Calculated properties

With DFT (PBEsol), we obtain for monoclinic Zn$_2$Mg$_2$SeTe$_3$ (Pm) (biaxially strained by +3% in the (001) plane) a lattice constant a of 7.692 angstrom, a b lattice parameter of 4.456 angstrom, a c of 7.469 angstrom, a theoretical density of 4.425 g cm⁻³, an average nearest-neighbor distance of 2.635 angstrom and a smallest first-neighbour distance of selenium of 2.567 angstrom.
Calculations on cubic NiLiRb$_2$F$_6$ (Fm$\bar{3}$m) with PBE+U yield a lattice constant a of 8.280 angstrom.
Calculations on CSi7 (Pm) (-4.5% uniaxial strain along [100]) with r2SCAN meta-GGA yield a lattice constant a of 5.763 angstrom, a b lattice parameter of 3.644 angstrom, a c of 6.381 angstrom, a theoretical density of 2.585 g cm⁻³, an average nearest-neighbor distance of 2.111 angstrom and a smallest first-neighbour distance of carbon of 1.896 angstrom.
Calculations on orthorhombic SnGe (Imm2) with DFT (PBEsol) yield a lattice constant a of 4.318 angstrom, a b lattice parameter of 4.324 angstrom, a c of 30.65 angstrom, a theoretical density of 5.552 g cm⁻³ and an average nearest-neighbor distance of 2.611 angstrom.
With r2SCAN meta-GGA, we obtain for RbNb2O5 (Cmmm) a lattice constant a of 4.145 angstrom, a b lattice parameter of 12.52 angstrom, a c of 3.933 angstrom, a theoretical density of 5.716 g cm⁻³, an average nearest-neighbor distance of 2.109 angstrom and a smallest first-neighbour distance of niobium of 1.966 angstrom.
Calculations on TaMoSe2Te2 (P-6m2) (+1.2% biaxial strain in the (0001) plane) with rev-vdW-DF2 yield a lattice constant a of 3.504 angstrom, a c of 13.46 angstrom, a theoretical density of 8.010 g cm⁻³, an average nearest-neighbor distance of 2.684 angstrom, a smallest first-neighbour distance of tantalum of 2.781 angstrom and a longest Ta bond length in the first coordination shell of 2.781 angstrom.
Calculations on monoclinic Fe$_8$MnCa$_4$O$_{17}$ (C2) with PBE+U yield a lattice constant a of 10.57 angstrom, a b lattice parameter of 6.074 angstrom, a c of 11.49 angstrom and a conventional unit cell angle β of 98.50 deg.
With r2SCAN meta-GGA, we obtain for orthorhombic GaAlAsBi (I2$_1$2$_1$2$_1$) (biaxially strained by +1% in the (001) plane) a lattice constant a of 6.077 angstrom, a b lattice parameter of 6.083 angstrom, a c of 11.82 angstrom, a theoretical density of 5.788 g cm⁻³, an average nearest-neighbor distance of 2.551 angstrom and a smallest first-neighbour distance of aluminum of 2.485 angstrom.
Calculations on orthorhombic ZrSnSi$_2$O$_8$ (Amm2) (pressure: 1.5 GPa) with DFT (PBEsol) yield a lattice constant a of 3.629 angstrom, a b lattice parameter of 5.943 angstrom, a c of 11.85 angstrom, a theoretical density of 5.120 g cm⁻³, an average nearest-neighbor distance of 1.858 angstrom and an average Sn-site bond length (4 nearest neighbors) of 1.961 angstrom.
Calculations on hexagonal ScTe (P6$_3$/mmc) with DFT (PBEsol) yield a lattice constant a of 4.066 angstrom, a c of 13.64 angstrom, a theoretical density of 5.869 g cm⁻³ and an average nearest-neighbor distance of 2.877 angstrom. When it is measured, a = 4.097, c = 13.602 Å (293 K, diffraction). When ScTe (hexagonal, P63/mmc) is measured, the density is 5.65 g/cm³ (298 K).
With DFT (PBE), we obtain for tetragonal Nb$_2$Zr$_3$C$_5$ (I4/mmm) (pressure: 5 GPa) a lattice constant a of 3.247 angstrom, a c of 22.86 angstrom, a theoretical density of 7.159 g cm⁻³, an average nearest-neighbor distance of 2.257 angstrom, a smallest first-neighbour distance of carbon of 2.228 angstrom and a longest C bond length in the first coordination shell of 2.371 angstrom.
Calculations on tetragonal Bi$_2$MnTi$_5$ (I4/mcm) with DFT (PBE) yield a lattice constant a of 10.67 angstrom and a c of 5.312 angstrom.
Calculations on PdF2-type MgF$_2$ (pressure: 10 GPa) with DFT (PBEsol) yield a lattice constant a of 4.817 angstrom, a theoretical density of 3.702 g cm⁻³, an average nearest-neighbor distance of 1.968 angstrom, a smallest first-neighbour distance of magnesium of 1.968 angstrom, a longest Mg bond length in the first coordination shell of 1.968 angstrom and a relative volume variation of -7.295 %. When MgF2 (sellaite, P42/mnm) at ambient pressure is measured, the density is 3.15 g/cm³ (specific gravity).
With PBE+U, we obtain for orthorhombic OsMnSr$_4$O$_8$ (Cmmm) a lattice constant a of 5.667 angstrom, a b lattice parameter of 12.48 angstrom and a c of 5.665 angstrom.
With DFT-LDA, we obtain for TaNb3N4 (P3m1) (at 3 GPa) a lattice constant a of 2.933 angstrom, a c of 11.12 angstrom, a theoretical density of 10.34 g cm⁻³, an average nearest-neighbor distance of 2.175 angstrom, a smallest first-neighbour distance of niobium of 2.166 angstrom and a longest Nb bond length in the first coordination shell of 2.240 angstrom.
With rVV10, we obtain for orthorhombic Mo$_2$TiReTe$_8$ (Pmm2) a lattice constant a of 3.658 angstrom, a b lattice parameter of 13.89 angstrom, a c of 6.328 angstrom, a theoretical density of 7.472 g cm⁻³, an average nearest-neighbor distance of 2.760 angstrom and a smallest first-neighbour distance of rhenium of 2.738 angstrom.
Calculations on cubic Ga$_2$IrLi (Fm$\bar{3}$m) with DFT (PBEsol) yield a lattice constant a of 6.010 angstrom, a theoretical density of 10.36 g cm⁻³ and an average nearest-neighbor distance of 2.602 angstrom. As measured, Ga2IrLi (Fm-3m) has a = 6.004 Å (diffraction).
Calculations on L11 CuPt with DFT (PBEsol) yield a lattice constant a of 2.696 angstrom, a c of 12.77 angstrom, a theoretical density of 16.03 g cm⁻³ and an average nearest-neighbor distance of 2.637 angstrom. Measurements on CuPt (R-3m) find a = 2.7, c = 12.9 Å (L1_1 (rhombohedral, ordered)). Measurements on CuPt (rhombohedral mineral, R-3m) find a density of 15.63 g/cm³ (calculated from X-ray cell).
With DFT (PBEsol), we obtain for orthorhombic SiSn (Pmma) (biaxially strained by -0.8% in the (001) plane) a lattice constant a of 4.120 angstrom, a b lattice parameter of 4.215 angstrom, a c of 6.070 angstrom, a theoretical density of 4.625 g cm⁻³, an average nearest-neighbor distance of 2.499 angstrom and a smallest first-neighbour distance of silicon of 2.417 angstrom.
Calculations on rhombohedral FeMn$_4$Na$_5$O$_{10}$ (R$\bar{3}$m) with PBE+U yield a lattice constant a of 3.097 angstrom and a c of 80.99 angstrom.
Calculations on monoclinic ScYN$_2$ (C2/m) (R$\bar{3}$m configuration) with DFT (PBEsol) yield a lattice constant a of 10.95 angstrom, a b lattice parameter of 3.301 angstrom, a c of 5.719 angstrom, a theoretical density of 5.283 g cm⁻³ and an average nearest-neighbor distance of 2.313 angstrom.
With r2SCAN meta-GGA, we obtain for trigonal GaInAs$_2$ (P3m1) (biaxially strained by +0.8% in the (0001) plane) a lattice constant a of 4.184 angstrom, a c of 13.68 angstrom, a theoretical density of 5.354 g cm⁻³, an average nearest-neighbor distance of 2.526 angstrom, a smallest first-neighbour distance of indium of 2.601 angstrom and a longest In bond length in the first coordination shell of 2.650 angstrom.
Calculations on KNbO3 (Pm-3m) (-0.8% uniaxial strain along [111]) with DFT (PBE) yield a lattice constant a of 4.014 angstrom, a theoretical density of 4.622 g cm⁻³, an average nearest-neighbor distance of 2.171 angstrom, a smallest first-neighbour distance of oxygen of 2.007 angstrom, a longest O bond length in the first coordination shell of 2.007 angstrom and an average lateral strain of 0.220 %. Experiment gives unstrained KNbO3 (cubic perovskite, Pm-3m) a = 4.021 Å and a density of 4.634 g/cm³ (calculated from crystal structure).
With rev-vdW-DF2, we obtain for rhombohedral SnPbI$_4$ (R$\bar{3}$m) a lattice constant a of 4.526 angstrom, a c of 42.27 angstrom, a theoretical density of 5.538 g cm⁻³ and an average nearest-neighbor distance of 3.226 angstrom.